Computed values

B2 ScZn by LDA => density of states within about 0.4 eV of the Fermi energy 0.891 states/eV per atom
Li3Ti3Ir3SnSi2 (space group Imm2) by HSE06 (remark: without LO-TO splitting) => highest optical phonon frequency at Γ 501 cm-1
RuO2 (space group Pa-3) by PBEsol => Poisson's ratio νH in the Hill approximation 0.280, aggregate compressional wave velocity VP 8.198 km s⁻¹, speed of sound (shear waves, polycrystal) 4.533 km s⁻¹, Debye characteristic temperature from elastic data 714.5 K [experiment: RuO2 (P42/mnm): Debye temperature 587 K (single crystal, calorimetric, T^3 term of specific heat)]
Na2CdSe2 (space group P3m1) by PET-OMAD-S (machine-learned potential) => volume per atom 24.7 Å^3/atom
Zr₂SeS (space group Imma) by optB88-vdW (remark: doubtful: it includes the strain energy of another functional's geometry) => formation energy referenced to the P4/nmm phases of ZrS and ZrSe 25.90 meV atom⁻¹
NbV₂Mn₃Al₆ (space group Imm2) by HSE06 => avg. distance from Nb to its 8 NNs 2.627 Å
wurtzite-stannite MgCu₂SiS₄ by r²SCAN => unit-cell parameter a 7.543 Å, length of lattice vector b 6.406 Å, c 6.170 Å, crystallographic density Dx 3.428 g cm⁻³, average nearest-neighbor distance 2.215 Å, shortest center-to-vertex distance in the Cu coordination polyhedron 2.286 Å [experiment: a = 7.563, b = 6.448, c = 6.179 Å (single crystal, single-crystal X-ray diffraction, on the paper's own axes), density 3.392 g/cm³ (orthorhombic, from X-ray cell)]
LaRh₂GeP (space group I4mm) by PBEsol => compression modulus 144 GPa
WAg₅ (space group R32) by SOGGA => compression modulus 159 GPa
CsLi2P (space group R-3m) by r²SCAN => volume per atom 25.4 Å^3/atom
RbLaO2 (space group P63/mmc), on the lattice of KLaO2 by r2SCAN+D4 => static k value 15.2
Cs₂ThAu₂Te₄ (space group C2/m) by PBEsol (remark: doubtful) => hole effective mass (harmonic mean over directions) 0.357 m0
M'-yttrium orthotantalate, +1% biaxial strain in the (100) plane by r²SCAN (remark: without LO-TO splitting) => highest optical phonon frequency at Γ 813 cm-1 [experiment: unstrained YTaO4 (M' (modified monoclinic), P2/c): highest zone-centre phonon 818 cm⁻¹ (powder, Raman-active modes only, Raman spectroscopy)]
Sc₃In₃Ga₂N₈ (space group P2/m) by PET-OMat-S+D3(BJ) (machine-learned potential) => formation energy per atom -0.74 eV atom⁻¹
Al₅P₂As₃ (space group I-4m2), -2% biaxial strain in the (110) plane by PET-MAD-S 1.6 (machine-learned potential) => volume per atom 21.5 Å^3/atom
SnGeO₄ (space group Cmmm) by LDA => frequency of the lowest Γ-point optical mode (negative values denote imaginary frequencies) 113.5 cm-1
CsRbAu₂Te₂Se₄ (space group C2), -0.5% uniaxial strain along [100] by PBEsol => E(ε) − E(0) 0.056 meV atom⁻¹, uniaxial stress σ (positive in tension) -0.117 GPa
NiAg3 (space group Pm-3m) by LDA => frequency of the lowest Γ-point optical mode (negative values denote imaginary frequencies) 124.3 cm-1
W₂TaMo₃ (space group P2/m) by SevenNet-0 (machine-learned potential) => volume per atom 16.4 Å^3/atom
La₅YAu₄Cd₂ (space group I4mm) by PBEsol (remark: without LO-TO splitting) => highest optical phonon frequency at Γ 135 cm-1
MgCd3Se4 (space group P-43m) by PBEsol+D3(BJ) (remark: doubtful: it includes the strain energy of another functional's geometry) => formation energy per atom -0.64 eV atom⁻¹
hafnium zirconate (space group P-4m2), 1 + 1 superlattice by PBEsol => Γ-point frequency of the computational cell's topmost phonon branch 649.1 cm-1
CdI2-type palladium ditelluride, -2% uniaxial strain along [11-20] by PBEsol => density of states within about 0.2 eV of the Fermi energy 0.487 states/eV per atom, average vF 6.744 10⁵ m/s, E(ε) − E(0) 2.327 meV atom⁻¹, uniaxial stress σ (positive in tension) -1.534 GPa
MgIr2Sn2 (space group P-3m1) by PBEsol => compression modulus 139 GPa